Simulation summary

HSE06 run on half-Heusler TiIrAs, under an applied pressure of 2 GPa finished: lattice parameter a = 5.857 Å, mass density = 10.41 g cm⁻³, mean nearest-neighbour distance = 2.536 Å
r2SCAN run on ScAlN2 (space group No. 123), (001) biaxial strain, ε = +1.6% finished: lattice parameter a = 3.098 Å, length of lattice vector c = 4.279 Å, mass density = 4.041 g cm⁻³, mean nearest-neighbour distance = 2.139 Å, shortest bond length from N to its first coordination sphere = 2.139 Å, longest N bond length in the first coordination shell = 2.191 Å
r2SCAN run on BaSi2 (space group No. 141) finished: lattice parameter a = 4.675 Å, length of lattice vector c = 14.17 Å, mass density = 4.150 g cm⁻³, mean nearest-neighbour distance = 2.665 Å [measured: BaSi2 (orthorhombic BaSi2 type, Pnma): density 3.68 g/cm³]
r2SCAN run on NaAlAsH (space group P63mc), -2% uniaxial strain along [11-20] finished: lattice parameter a = 3.979 Å, length of lattice vector c = 10.88 Å, mass density = 2.839 g cm⁻³, mean nearest-neighbour distance = 2.044 Å, shortest bond length from Al to its first coordination sphere = 1.658 Å, longest Al bond length in the first coordination shell = 1.658 Å
r2SCAN run on ScInGaAl (space group No. 47) finished: lattice parameter a = 4.172 Å, b = 4.212 Å, length of lattice vector c = 4.283 Å, mass density = 5.659 g cm⁻³, mean nearest-neighbour distance = 2.964 Å
r2SCAN run on SnSi2 (space group No. 74), (001) biaxial strain, ε = -2.25% finished: lattice parameter a = 3.964 Å, b = 12.06 Å, length of lattice vector c = 5.938 Å, mass density = 4.090 g cm⁻³, mean nearest-neighbour distance = 2.419 Å, shortest bond length from Sn to its first coordination sphere = 2.571 Å
r2SCAN run on Ti4Pt3NiGe4 (space group No. 160) finished: lattice parameter a = 4.152 Å, length of lattice vector c = 40.72 Å, mass density = 9.227 g cm⁻³, mean nearest-neighbour distance = 2.511 Å
r2SCAN+D3(BJ) run on gamma-InSe (space group No. 160) finished: lattice parameter a = 4.023 Å, length of lattice vector c = 25.32 Å, mass density = 5.441 g cm⁻³, mean nearest-neighbour distance = 2.645 Å, shortest bond length from Se to its first coordination sphere = 2.644 Å, longest Se bond length in the first coordination shell = 2.645 Å [measured: a = 4 Å (rhombohedral, X-ray diffraction), density 5.59 g/cm³ (rhombohedral)]
r2SCAN run on NiMoO3 (space group No. 148), (0001) biaxial strain, ε = -2% finished: lattice parameter a = 4.768 Å, length of lattice vector c = 15.14 Å, mass density = 6.772 g cm⁻³, mean nearest-neighbour distance = 1.951 Å, shortest bond length from Ni to its first coordination sphere = 1.942 Å, longest Ni bond length in the first coordination shell = 2.096 Å
r2SCAN run on YRu2GeAs (space group I4mm) finished: lattice parameter a = 4.205 Å, length of lattice vector c = 9.907 Å, mass density = 8.316 g cm⁻³, mean nearest-neighbour distance = 2.579 Å, avg. distance from As to its 5 NNs = 2.442 Å
PBEsol run on Pt9Al2Ga (space group P-3m1) finished: lattice parameter a = 5.488 Å, length of lattice vector c = 6.716 Å, mass density = 17.82 g cm⁻³, mean nearest-neighbour distance = 2.732 Å
r2SCAN run on SrNiGeN (space group No. 129) finished: lattice parameter a = 3.787 Å, length of lattice vector c = 9.079 Å, mass density = 5.943 g cm⁻³, mean nearest-neighbour distance = 2.143 Å
r2SCAN run on SrZnSbH (space group No. 156) finished: lattice parameter a = 4.442 Å, length of lattice vector c = 5.023 Å, mass density = 5.335 g cm⁻³, mean nearest-neighbour distance = 2.158 Å
r2SCAN+D3(BJ) run on SiGeS4 (space group I41/a) finished: lattice parameter a = 4.828 Å, length of lattice vector c = 22.13 Å, mass density = 2.948 g cm⁻³, mean nearest-neighbour distance = 2.158 Å
r2SCAN run on hexagonal HfB2, uniaxial strain ε = +2% along [1-100] finished: lattice parameter a = 3.182 Å, length of lattice vector c = 3.463 Å, mass density = 11.06 g cm⁻³, mean nearest-neighbour distance = 2.048 Å, shortest bond length from Hf to its first coordination sphere = 2.512 Å, longest Hf bond length in the first coordination shell = 2.530 Å [measured: unstrained HfB2 (P6/mmm): density 11.21 g/cm³; unstrained HfB2 (ZrB2 type, hexagonal, P6/mmm): a = 3.141, c = 3.47 Å (X-ray diffraction)]
r2SCAN+rVV10 run on WMo2Se2Te4 (space group No. 187), (0001) biaxial strain, ε = -1.5% finished: lattice parameter a = 3.399 Å, length of lattice vector c = 21.67 Å, mass density = 7.996 g cm⁻³, mean nearest-neighbour distance = 2.649 Å, shortest bond length from W to its first coordination sphere = 2.552 Å, longest W bond length in the first coordination shell = 2.552 Å
r2SCAN+D3(BJ) run on 1T-HfS2 (space group P-3m1), +1.5% uniaxial strain along [11-20] finished: lattice parameter a = 3.626 Å, length of lattice vector c = 5.849 Å, mass density = 5.997 g cm⁻³, mean nearest-neighbour distance = 2.530 Å, shortest bond length from S to its first coordination sphere = 2.530 Å, longest S bond length in the first coordination shell = 2.544 Å [measured: unstrained HfS2 (CdI2 type, P-3m1): a = 3.635 Å; unstrained HfS2 (hexagonal, P-3m1): density 6.03 g/cm³ (theoretical density)]
PBEsol run on Ti2TaNbN4 (space group I4/mmm) finished: lattice parameter a = 4.307 Å, length of lattice vector c = 8.577 Å, mass density = 8.885 g cm⁻³, mean nearest-neighbour distance = 2.139 Å
r2SCAN run on fluorite-type SrF2 finished: lattice parameter a = 5.797 Å, mass density = 4.284 g cm⁻³, mean nearest-neighbour distance = 2.510 Å, avg. distance from Sr to its 8 NNs = 2.510 Å [measured: a = 5.8 Å, density 4.28 g/cm³ (CaF2 type, powder, 301 K, X-ray diffraction)]
r2SCAN run on Nb4WMo3 (space group No. 123) finished: lattice parameter a = 3.218 Å, length of lattice vector c = 12.92 Å, mass density = 10.47 g cm⁻³, mean nearest-neighbour distance = 2.788 Å
r2SCAN run on Ga2Al3P3As2 (space group Imm2), at 3 GPa finished: lattice parameter a = 3.880 Å, b = 19.40 Å, length of lattice vector c = 5.486 Å, mass density = 3.726 g cm⁻³, mean nearest-neighbour distance = 2.357 Å, shortest bond length from Al to its first coordination sphere = 2.349 Å
r2SCAN+rVV10 run on BN (space group No. 187), uniaxial strain ε = -3% along [1-100] finished: lattice parameter a = 2.449 Å, mass density = 2.397 g cm⁻³, mean nearest-neighbour distance = 1.413 Å, shortest bond length from B to its first coordination sphere = 1.413 Å, longest B bond length in the first coordination shell = 1.435 Å, mean ε_trans = 0.306 % [measured: unstrained BN (phase not stated): density 2.25 g/cm³ (ceramic, 0 to 5% porosity); unstrained BN (α-BN, graphite type, P-6m2): a = 2.504, c = 6.674 Å]
r2SCAN run on Be2ZnCdSe4 (space group No. 6) finished: lattice parameter a = 5.523 Å, b = 3.866 Å, length of lattice vector c = 7.885 Å, mass density = 5.047 g cm⁻³, mean nearest-neighbour distance = 2.307 Å, β (conventional cell) = 90.02 degrees
r2SCAN run on Au6InSn (space group No. 187) (remark: doubtful: two programs disagree under PBEsol) finished: lattice parameter a = 5.780 Å, length of lattice vector c = 5.231 Å
r2SCAN run on GaAlBP3 (space group No. 156), (0001) biaxial strain, ε = +1.5% finished: lattice parameter a = 3.701 Å, length of lattice vector c = 9.042 Å, mass density = 3.103 g cm⁻³, mean nearest-neighbour distance = 2.183 Å, shortest bond length from P to its first coordination sphere = 1.972 Å, longest P bond length in the first coordination shell = 2.348 Å
r2SCAN run on RbKAuAs (space group No. 11) finished: lattice parameter a = 6.232 Å, b = 6.374 Å, length of lattice vector c = 6.564 Å, mass density = 5.269 g cm⁻³, mean nearest-neighbour distance = 2.974 Å, β (conventional cell) = 106.6 degrees
r2SCAN run on Rb2NaZnF6 (space group Fm-3m) finished: lattice parameter a = 8.413 Å, mass density = 4.164 g cm⁻³, mean nearest-neighbour distance = 2.184 Å
r2SCAN run on SnC (space group No. 136), uniaxial strain ε = +0.5% along [001] finished: lattice parameter a = 6.141 Å, length of lattice vector c = 3.584 Å, mass density = 6.425 g cm⁻³, mean nearest-neighbour distance = 2.161 Å, shortest bond length from C to its first coordination sphere = 2.161 Å, longest C bond length in the first coordination shell = 2.216 Å
r2SCAN run on Mg2Rh2Ge (space group C2/m) finished: lattice parameter a = 8.746 Å, b = 5.614 Å, length of lattice vector c = 3.794 Å, mass density = 6.465 g cm⁻³, mean nearest-neighbour distance = 2.551 Å, avg. distance from Mg to its 6 NNs = 2.800 Å
r2SCAN run on C15b MgLaNi4 finished: lattice parameter a = 7.076 Å, mass density = 7.462 g cm⁻³, mean nearest-neighbour distance = 2.620 Å [measured: a = 7.179 Å (MgCu4Sn type)]
r2SCAN run on InGa2AlO6 (space group No. 148), under an applied pressure of 10 GPa finished: lattice parameter a = 5.099 Å, length of lattice vector c = 13.31 Å, mass density = 6.269 g cm⁻³, mean nearest-neighbour distance = 1.899 Å, shortest bond length from O to its first coordination sphere = 1.872 Å, longest O bond length in the first coordination shell = 2.170 Å
r2SCAN+D3(BJ) run on W2Mo2S7Se (space group No. 156), (0001) biaxial strain, ε = +1.5% finished: lattice parameter a = 3.231 Å, length of lattice vector c = 24.80 Å, mass density = 6.393 g cm⁻³, mean nearest-neighbour distance = 2.424 Å, shortest bond length from Mo to its first coordination sphere = 2.407 Å, longest Mo bond length in the first coordination shell = 2.518 Å